Calculated properties

Q: What does rVV10 give for HfSnSe2Te2 (Cm)?
A: The V/N is 30.0 Å3/atom.

Experiment gives unstrained MnPd (P4/mmm) a volume of 14.84 Å³/atom (diffraction).
Task: estimate the LDA result for MnPd (P4/mmm) ((001) in-plane biaxial strain of +1%) (remark: not the ground state).
Answer: V/N 13.9 Å3/atom

When CeAu2Si2 (I4/mmm) is measured, the volume is 19.16 Å³/atom (diffraction).
Task: estimate the PBEsol result for CeAu2Si2 (I4/mmm).
Answer: V/N 18.4 Å3/atom

Measurements on unstrained BaNbO3 (Pm-3m) find a volume of 13.18 Å³/atom (diffraction).
Q: What does PET-MAD-S 1.6 (machine-learned potential) give for cubic perovskite BaNbO3 (Pm-3m) ((111) in-plane biaxial strain of +0.5%)?
A: The V/N is 13.9 Å3/atom.